{"compound": "Bi2OS2", "space_group": "P4/nmm", "system": "temperature: 900, bands: hse06, carriers: holes, doping: 19", "method": "perturbation theory (r²SCAN)", "electronic contribution to the dielectric constant as entered in AMSET": 13.5}
{"compound": "Bi3Se4", "space_group": "R-3m", "method": "r²SCAN+D4", "formation energy per atom [eV atom⁻¹]": -0.34, "observed": "formation enthalpy -204.5 kJ/mol (powder, 298 K, EMF of concentration cells)"}
{"compound": "MgFeCo (100)", "space_group": "Imma", "method": "r2SCAN", "surface energy γ [J/m2]": 1.84}
{"compound": "SrAu2Ga2", "space_group": "P4/nmm", "method": "r²SCAN, with independent particles", "k_film(193 nm)": 1.81, "thin-film refractive index (n) at λ = 193 nm": 1.31}
{"compound": "Ca2ScNbO6", "space_group": "P21/c", "method": "r2SCAN", "mass density [g/cc]": 4.28, "ΔE vs. competing phases [meV/atom]": -25, "cohesive energy per atom [eV atom⁻¹]": 6.59}
{"compound": "stannite Cu2ZnSiTe4", "space_group": "I-42m", "system": "temperature: 300", "method": "HSE06", "κL along the highest-κL direction (BTE, HSE06, 300 K) [W m⁻¹ K⁻¹]": 7.79, "mean lattice contribution to the thermal conductivity at room temperature with all elements monoisotopic (Boltzmann equation, HSE06) [W m⁻¹ K⁻¹]": 7.40, "fractional four-phonon scattering rate Γ4/Γ_tot of heat-carrying phonons at room temperature from the HSE06 Boltzmann transport equation (BTE) [%]": 14.7, "phonon mean free path at which the normalized cumulative κL reaches 0.5 (BTE with HSE06, T = 300 K) [nm]": 131.3, "lattice thermal conductivity κa at room temperature (Boltzmann transport, HSE06 hybrid functional) [W m⁻¹ K⁻¹]": 7.79, "bb component of the lattice thermal conductivity tensor at room temperature (BTE with HSE06 force constants) [W m⁻¹ K⁻¹]": 7.79}
{"compound": "Y4NiMnCr2O12", "space_group": "P-1", "system": "temperature: 300", "method": "r2SCAN", "remark": "without scattering by spins", "lattice thermal conductivity along the most conductive direction at room temperature (BTE, r2SCAN) [W m⁻¹ K⁻¹]": 8.68, "isotope-pure κph at room temperature, averaged over directions (BTE, r2SCAN) [W m⁻¹ K⁻¹]": 8.26, "a-axis lattice thermal conductivity at room temperature (r2SCAN, phonon BTE) [W m⁻¹ K⁻¹]": 8.30, "BTE-calculated b-direction phonon thermal conductivity κph at room temperature in r2SCAN [W m⁻¹ K⁻¹]": 7.93, "κL,c(300 K) from DFT (r2SCAN) + phonon BTE [W m⁻¹ K⁻¹]": 8.50}
{"compound": "ScCu4Hg", "space_group": "F-43m", "method": "PBEsol", "mass density [g/cc]": 9.91, "ΔE vs. competing phases [meV/atom]": -61, "electronic density of states at the Fermi level N(EF) [per eV per atom]": 0.54}
{"compound": "MgHgTe2", "space_group": "I-42d", "system": "(100) surface", "method": "r2SCAN", "surface energy γ [J/m2]": 0.27}
{"compound": "SrReN3", "space_group": "P21/c", "method": "r²SCAN+rVV10", "shear modulus [GPa]": 29, "E-modulus [GPa]": 74}
{"compound": "SrGe6N8", "space_group": "Imm2", "method": "DD-r²SCANH with spin-orbit coupling", "calculated E_gap [eV]": 4.81}
{"compound": "YScS2", "space_group": "R-3m", "method": "linear response in r²SCAN", "λ": 0.78}
{"compound": "lithium metatitanate", "space_group": "C2/m", "method": "HSE06", "calculated E_gap [eV]": 4.82}
{"compound": "boron subarsenide (B6As)", "method": "Meep, on r²SCAN+rVV10 with the gap of HSE06", "flat-lens zone efficiency at λ = 365 nm [%]": 88}
{"compound": "Zr3Mn2Ga6", "space_group": "Pmmn", "method": "r2SCAN", "calculated E_gap [eV]": 0.00}
{"compound": "ordered Mg0.5Hg0.5SnP2", "space_group": "I-4", "method": "Boltzmann equation in r²SCAN+rVV10", "r2SCAN Boltzmann-transport lattice thermal conductivity anisotropy (highest/lowest direction) at room temperature": 1.25, "smallest eigenvalue of the κL tensor at room temperature (r2SCAN-BTE) [W m⁻¹ K⁻¹]": 3.84, "r2SCAN+vdW average phonon linewidth-to-frequency ratio at room temperature [%]": 0.9, "direction-averaged lattice contribution to the thermal conductivity at room temperature from Boltzmann transport theory at the r2SCAN level [W m⁻¹ K⁻¹]": 4.48}